First-principles data

[HSE] Ti2Se (P63/mmc), -3.6% biaxial strain in the (0001) plane: calculated band gap = 0.0 eV
[LDA (VWN)] IrPdSi (F-43m): calculated band gap = 0.0 eV
[GGA-PBEsol] ordered HgSe0.75Te0.25 (R3m, #160), -1.2% biaxial strain in the (11-20) plane: calculated band gap = 0.0 eV
[DFT-LDA] Hg2AgAlS4 (I-42m, #121): calculated band gap = 0.5 eV
[vdW-DF2] K2MgGeSe2S2 (C2, #5): calculated band gap = 1.8 eV
[SCAN] BeZn2CdS4 (P-42m, #111): calculated band gap = 2.7 eV
[HSE] CsHS (P21/m, #11), +0.5% biaxial strain in the (010) plane: calculated band gap = 4.2 eV
[MS2] WAs2 (C2/m, #12), +3% uniaxial strain along [010]: calculated band gap = 0.0 eV
[HSE] GaAl5As6 (C222, #21): calculated band gap = 2.1 eV
[sX-LDA] BaPtZnIn (R3m, #160): calculated band gap = 0.0 eV
[r2SCAN+D3(BJ)] PbGe5P6 (Cm, #8): calculated band gap = 0.0 eV
[DD-PBE0] Li3TaO4 (C2/m), -3% biaxial strain in the (001) plane, other dimensions held: calculated band gap = 4.4 eV; vs observed: unstrained Li3TaO4 (alloy, Fm-3m): band gap = 4.65 eV
[HSE] MoTi8 (I4/mmm, #139): calculated band gap = 0.0 eV
[HSE] Ca6ZrSe8 (Fm-3m, #225), at 1 GPa: calculated band gap = 2.5 eV
[r²SCAN] SrO2 (Pna21, #33), on the lattice of CaO2: calculated band gap = 4.5 eV
[HSE] CdCN2 (R-3m, #166): calculated band gap = 3.6 eV